First-principles data

| Compound | Symmetry | System | expt. | Theory | Remark | Result |
|---|---|---|---|---|---|---|
| Fe5Ir | P4/mmm | - | - | PBEsol | - | formation energy per atom 0.0 eV atom⁻¹ |
| VMo4Si3 | - | (101) film, about 11 Å thick (on the ordered crystal's own axes), with W for the outermost Mo | - | HISS | - | density of states within about 0.2 eV of the Fermi energy 0.512 states/eV per atom |
| BiCrF6 | R-3, #148 | - | - | LDA+U | - | largest on-site spin moment 2.807 μ_B |
| MgCo5Ga4 (1 1 0) | P4/mmm, #123 | 6.1 Å film | - | r2SCAN | - | net spin moment 0.5 Bohr magnetons per atom |
| MgGeNb2O8 | Cm, #8 | - | - | r2SCAN | - | a 12.47 angstrom; unit cell dimension b 3.813 angstrom; lattice parameter c 6.592 angstrom |
| copper(I) tetracyanoborate | P-43m, #215 | Pt on the Cu site, 1 in 4 | - | r2SCAN | - | net spin magnetic moment per cell 1 μ_B; largest on-site spin moment 0.661 μ_B |
| FeB | Cmcm | Ni substituting for Fe, 1 in 12 | - | PET-OMat-S (machine-learned potential) | - | substitution energy 0.4 eV |
| Ti5Ta2Pd | Fmm2, #42 | - | - | HSE06 | - | density of states within about 0.4 eV of the Fermi energy 0.866 states/eV per atom |
| PdAu2 | R-3m | (10-11) surface, 13.5 Å film | - | BEEF-vdW | doubtful | density of states within about 0.2 eV of the Fermi energy 0.470 states/eV per atom |
| ordered Mg0.25Cd0.75S0.5Se0.5 (11-20) | R3m, #160 | 8.4 Å film | - | PBEsol | - | ionization potential 5.9 eV |
| GaAlNAs | P2221 | Se substituting for As, 1 in 8 | - | r2SCAN | - | substitution energy -0.8 eV |
| OsTlO3 | R-3, #148 | - | - | r2SCAN | - | theoretical density 8.791 g/cm3 |
| ScInGaN3 | C2/m, #12 | Sn on the Ga site (site 1 of 2), 1 in 4 | - | PET-MAD-S 1.6 (machine-learned potential) | - | substitution energy 0.5 eV |
| ordered Mg0.5Cd0.5I2 | P2/m, #10 | 2D sheet, 1 layer | - | r2SCAN | - | theoretical lowest direct band-gap energy E_dir 2.989 eV |
| Fe3Al2Si3 | P-1 | - | volume 12.54 Å³/atom (293 K, diffraction) | PBEsol | - | cell volume per atom 12 A^3/atom |
| Bi2Sb4Se4Te5 | P1, #1 | neutral Te vacancy (site 2 of 5), 30-atom cell | - | B1WC | - | theoretical largest Eg near the Fermi energy 0.471 eV; theoretical E_LUMO − E_HOMO 0.471 eV |
| Pd4Au7 (1 0 0) | P-1, #2 | 9.6 Å film | - | PBEsol | - | surface energy per unit area 1.6 J/m^2 |
| barium tellurate | P21/c, #14 | - | volume 16.71 Å³/atom (295 K, diffraction) | PBEsol | - | cell volume per atom 17 A^3/atom |
| PtPd5Ag4 (1 1 0) | P4/mmm, #123 | 7.9 Å film | - | PBEsol | - | density of states within about 0.2 eV of the Fermi energy 0.815 states/eV per atom |
| HCoOCl | P63mc | (11-20) surface, 6.6 Å film | - | r2SCAN | - | electron affinity (EA) 4.8 eV |
| ordered Ta0.5Nb0.5N | P321, #150 | C on the N site (next to 2 Nb and 3 Ta), 1 in 18 | - | PET-MAD-S 1.6 (machine-learned potential) | - | substitution energy 1.9 eV |
| LaAlS3 | R-3c, #167 | - | - | HSE06 | - | cell volume per atom 20 A^3/atom |
| MnNi3Te2Se2 | Cmm2, #35 | - | - | optB86b-vdW | - | density of states within about 0.4 eV of the Fermi energy 0.668 states/eV per atom |
| Yb2Ni12P7 | P-6, #174 | - | - | SG4 | doubtful: the average over energy may be far from the value at the Fermi level itself, and can even change the other way | density of states within about 0.4 eV of the Fermi energy 0.557 states/eV per atom |
| tin arsenide | R3m, #160 | 2D sheet, 1 layer | - | r2SCAN+D3(BJ) | - | formation energy per atom 0.0 eV atom⁻¹ |
| LaLu7Si8O28 | P1 | - | - | PBEsol | - | CBM effective mass 0.45 m0 |
| VW | Fd-3m | - | - | PBEsol | - | cell volume per atom 14 A^3/atom |
| GaBP2 | P-4m2, #115 | - | - | GW (G0W0 from r2SCAN) | - | theoretical largest Eg near the Fermi energy 1.287 eV; theoretical E_LUMO − E_HOMO 1.287 eV |
| SnPtS2Te2 | Pm | - | - | HSE06+D3 | - | theoretical largest Eg near the Fermi energy 0.545 eV; theoretical E_LUMO − E_HOMO 0.545 eV |
| PtSi3As2 | P1, #1 | Au on the Pt site (site 2 of 2), 1 in 6 | - | r2SCAN | - | substitution energy 2.3 eV |
| La6GeTe3S2 | C2/m | P substituting for Te (site 2 of 2), 1 in 9 | - | PBEsol | - | density of states within about 0.4 eV of the Fermi energy 0.464 states/eV per atom |
| ordered Ba0.5Sr0.5Ag4Zn | P-6m2, #187 | - | - | optB86b-vdW | doubtful: it includes the strain energy of another functional's geometry | enthalpy of mixing ΔH_mix from the P-6m2 end members SrAg4Zn and BaAg4Zn -0.282 meV atom⁻¹ |